We ran PBE0 on scandium substituting for indium (site 1 of 2) in ordered InGa$_{0.5}$Al$_{0.5}$S$_{3}$ (R3) (1/6 substitution) (remark: doubtful) and found that its theoretical largest E$_{g}$ near the Fermi energy is 3.044 eV and its theoretical gap between the highest occupied and lowest unoccupied levels is 3.044 eV.

We ran revPBE on Bi substituting for Ge in Ge3Si3N8 (P-6) (1 in 6) and found that its theoretical largest E$_{g}$ near the Fermi energy is 1.199 eV and its theoretical gap between the highest occupied and lowest unoccupied levels is 0.000 eV.

When a neutral Rb vacancy in Rb3As5O9 (P31m) (34-atom cell) is calculated with PBE+D4, the theoretical largest E$_{g}$ near the Fermi energy is 3.139 eV and the theoretical gap between the highest occupied and lowest unoccupied levels is 0.000 eV.

When a neutral oxygen monovacancy in ZnO (Immm) (biaxially strained by -1% in the (110) plane, cell of 32 atoms) is calculated with PBE0@PBE, the theoretical largest E$_{g}$ near the Fermi energy is 2.736 eV and the theoretical gap between the highest occupied and lowest unoccupied levels is 2.736 eV. Experimentally, undoped ZnO (hexagonal) has a band gap of 3.2 eV (300 K, direct).

When a neutral P vacancy in K4ZnP2 (R-3m) (28-atom cell) is calculated with PBE (remark: doubtful: the moment doesn't fit the electron count, so bands are partly filled on this k-mesh), the theoretical largest E$_{g}$ near the Fermi energy is 1.044 eV and the theoretical gap between the highest occupied and lowest unoccupied levels is 0.000 eV.

We ran AM05 on Hf$_{2}$Sn$_{6}$PS$_{15}$ (Cm) (two dopants in close proximity) and found that its theoretical largest E$_{g}$ near the Fermi energy is 0.401 eV and its theoretical gap between the highest occupied and lowest unoccupied levels is 0.401 eV.

We ran PBEsol on lead substituting for scandium in Sc$_{2}$Ti$_{2}$O$_{7}$ (C2/m) (doped with 16.7% lead) and found that its theoretical largest E$_{g}$ near the Fermi energy is 1.998 eV and its theoretical gap between the highest occupied and lowest unoccupied levels is 0.091 eV.

We ran HSE06 on Ti$_{2}$Pt$_{2}$AlP (R3m) and found that its theoretical largest E$_{g}$ near the Fermi energy is 1.417 eV and its theoretical gap between the highest occupied and lowest unoccupied levels is 1.417 eV.

We ran LDA on a neutral sulfur monovacancy in ordered PbS$_{0.5}$Se$_{0.5}$ (R$\bar{3}$m) (periodic cell with 28 atoms) (remark: doubtful) and found that its theoretical largest E$_{g}$ near the Fermi energy is 0.338 eV and its theoretical gap between the highest occupied and lowest unoccupied levels is 0.338 eV. Experiment gives undoped PbS0.5Se0.5 (alloy, Fm-3m) a band gap of 0.33 eV (300 K).

When a neutral Se-on-Sn antisite (next to 6 S) in Sn4S7Se (R3m) (24-atom cell) is calculated with RPBE, the theoretical largest E$_{g}$ near the Fermi energy is 0.935 eV and the theoretical gap between the highest occupied and lowest unoccupied levels is 0.935 eV.

When bromine substituting for tellurium (6-fold site) in a sheet of Sb$_{2}$Te$_{3}$ (doped with 8.33% bromine) is calculated with HSE06, the theoretical largest E$_{g}$ near the Fermi energy is 0.581 eV and the theoretical gap between the highest occupied and lowest unoccupied levels is 0.000 eV.

When chlorine substituting for oxygen (site 2 of 2) in LiO (P$\bar{6}$2m) (1/18 substitution) is calculated with HSE06, the theoretical largest E$_{g}$ near the Fermi energy is 3.514 eV, the theoretical gap between the highest occupied and lowest unoccupied levels is 0.000 eV, the net μ$_{spin}$ per cell is 1 μB and the largest local spin magnetic moment μ$_{spin}$ is 0.087 μB. When undoped LiO (P63/mmc) is measured, the optical gap is 3.0 eV (powder, 295 K, UV/Vis diffuse reflectance).

When spinel ZnIn2O4 (Fd-3m) is calculated with r²SCAN, the theoretical largest E$_{g}$ near the Fermi energy is 1.706 eV and the theoretical gap between the highest occupied and lowest unoccupied levels is 1.706 eV.

We ran AM05 on InGaAlAs$_{3}$ (P3m1) and found that its theoretical largest E$_{g}$ near the Fermi energy is 0.268 eV and its theoretical gap between the highest occupied and lowest unoccupied levels is 0.268 eV.

We ran vdW-DF-C09 on ordered Mg$_{0.5}$Cd$_{0.5}$S$_{0.5}$Se$_{0.5}$ (R3m) and found that its theoretical largest E$_{g}$ near the Fermi energy is 1.766 eV and its theoretical gap between the highest occupied and lowest unoccupied levels is 1.766 eV.

We ran r²SCAN on a neutral arsenic monovacancy (next to 3 Al and 1 Ga) in GaAl$_{2}$As$_{3}$ (P3m1) (54-atom supercell under +1% (0001) biaxial strain ({111} of the parent cubic lattice)) (remark: doubtful) and found that its theoretical largest E$_{g}$ near the Fermi energy is 0.806 eV.